Computed values

Compound & Symmetry & Functional & Result & experiment \\
\hline
Al$_6$O$_{13}$Sr$_4$ & I$\bar{4}$3m & HSE & theoretical minimum direct band gap 4.93 eV & - \\
Cu$_2$O$_{12}$Ti$_5$ & P2$_1$/c & r2SCAN+U+rVV10 & theoretical minimum direct band gap 1.92 eV & - \\
Cs2RbYH5F & I4mm & HSE & theoretical minimum direct band gap 3.76 eV; bandgap calculated with spin–orbit coupling (SOC) 3.75 eV & - \\
MoO$_6$TiZn & Pbcn & HSE & theoretical minimum direct band gap 3.82 eV; bandgap calculated with spin–orbit coupling (SOC) 3.74 eV; density 5.27 g/cm^3; energy relative to the most stable decomposition products 68 meV/atom & - \\
half-Heusler AsHfRh & F$\bar{4}$3m & HSE & theoretical minimum direct band gap 0.99 eV; bandgap calculated with spin–orbit coupling (SOC) 0.98 eV & - \\
delafossite CuO$_2$Rh & - & HSE & theoretical minimum direct band gap 3.01 eV; bandgap calculated with spin–orbit coupling (SOC) 2.27 eV & optical gap = 1.9 eV (roughly, at an unstated temperature, by diffuse reflectance, on a powder) \\
AsMg$_2$P$_3$Si$_2$ & C2 & HSE & theoretical minimum direct band gap 1.93 eV; bandgap calculated with spin–orbit coupling (SOC) 1.91 eV; density 2.64 g/cm^3; energy relative to the most stable decomposition products 3 meV/atom & - \\
B$_2$O$_3$ & P1 & HSE & theoretical minimum direct band gap 7.85 eV & - \\
Cr$_2$GaO$_6$Rh & Pna2$_1$ & HSE & theoretical minimum direct band gap 3.47 eV; density 6.02 g/cm^3; energy relative to the most stable decomposition products 51 meV/atom & - \\
O$_6$Sc$_2$Sr$_4$Te & I4/mmm & HSE & theoretical minimum direct band gap 3.26 eV; bandgap calculated with spin–orbit coupling (SOC) 2.98 eV & - \\
FeOCl-type TiOCl & Pmmn & HSE & theoretical minimum direct band gap 2.37 eV; density 2.84 g/cm^3; energy relative to the most stable decomposition products -70 meV/atom & band gap = 2.0 eV (orthorhombic FeOCl type, optical spectroscopy), density = 3.14 g/cm³ (FeOCl type, 293 K, pycnometry) \\
BaO$_5$SiSr$_2$ & I4/mcm & HSE & theoretical minimum direct band gap 5.43 eV & - \\